Hf3Fe4As4 (Pm, #6); r2SCAN; maximum integrated spin magnetization within an atomic sphere 2.57 μ_B
RaMn2O4 (P21/m, #11); r2SCAN+U; maximum integrated spin magnetization within an atomic sphere 3.34 μ_B
CaCuGe2O6 (C2/c); r2SCAN+U; maximum integrated spin magnetization within an atomic sphere 0.76 μ_B
Na3Ca2RuO6 (C2/m, #12); r2SCAN; maximum integrated spin magnetization within an atomic sphere 1.65 μ_B
Rb3CeBi2Te6 (C2/m, #12); r2SCAN+rVV10; maximum integrated spin magnetization within an atomic sphere 1.05 μ_B
RuOF2 (P21/c, #14); r2SCAN; maximum integrated spin magnetization within an atomic sphere 0.69 μ_B; E(best non-AM order) − E(best AM order) -105 meV per magnetic atom
Ba3CeFe2O8 (P-3m1, #164); r2SCAN+U; maximum integrated spin magnetization within an atomic sphere 3.62 μ_B
Na4PdIn3O8 (C2/m, #12); r2SCAN; maximum integrated spin magnetization within an atomic sphere 0.53 μ_B
AcCrOTe2 (C2/m, #12); r2SCAN; maximum integrated spin magnetization within an atomic sphere 3.27 μ_B
La2CoSb4 (P-4m2, #115); r2SCAN+rVV10; maximum integrated spin magnetization within an atomic sphere 1.64 μ_B
Sc2FeSnSi (C2/m, #12); r2SCAN; maximum integrated spin magnetization within an atomic sphere 2.18 μ_B
NiCu3 (P-6m2, #187); r2SCAN; maximum integrated spin magnetization within an atomic sphere 0.39 μ_B
CeAgSb2 (P4/nmm, #129); r2SCAN+rVV10; maximum integrated spin magnetization within an atomic sphere 0.91 μ_B; vs measured: ordered moment 0.33 μB (tetragonal ZrCuSi2 type, for Ce, neutron powder diffraction)
Nb3MnRh4 (Pmma); r2SCAN; maximum integrated spin magnetization within an atomic sphere 3.79 μ_B; E(best non-AM order) − E(best AM order) -48 meV per magnetic atom
CuSO4 (Pban); r2SCAN+U+rVV10; maximum integrated spin magnetization within an atomic sphere 0.72 μ_B; vs measured: CuSO4 (CuSO4 type, Pnma): ordered moment 0.8 μB (for Cu, neutron diffraction)
Sr2ZrVO6 (P-1); r2SCAN+U; maximum integrated spin magnetization within an atomic sphere 0.77 μ_B
CaY2BiO6 (R3, #146); r2SCAN; maximum integrated spin magnetization within an atomic sphere 0.18 μ_B
MnAs2S4 (C2/m, #12); r2SCAN+rVV10; maximum integrated spin magnetization within an atomic sphere 4.28 μ_B
LaPuNBr3 (C2/m, #12); r2SCAN+rVV10; maximum integrated spin magnetization within an atomic sphere 4.18 μ_B
Cr3Ni2Rh3 (Immm, #71); r2SCAN; maximum integrated spin magnetization within an atomic sphere 2.73 μ_B
Ce3MnAlS7 (P63, #173); r2SCAN; maximum integrated spin magnetization within an atomic sphere 4.21 μ_B; avg. spin splitting (VBM − 1 eV to VBM) 0.008 eV; avg. spin splitting (CBM to CBM + 1 eV) 0.004 eV; E(best non-AM order) − E(best AM order) -0.2 meV per magnetic atom
Nb2Co3B2 (C2/m); r2SCAN; maximum integrated spin magnetization within an atomic sphere 1.30 μ_B
PbVO(PO4) (P-1); r2SCAN+U; maximum integrated spin magnetization within an atomic sphere 1.53 μ_B
Fe3InGe2 (P6/mmm); r2SCAN; maximum integrated spin magnetization within an atomic sphere 2.34 μ_B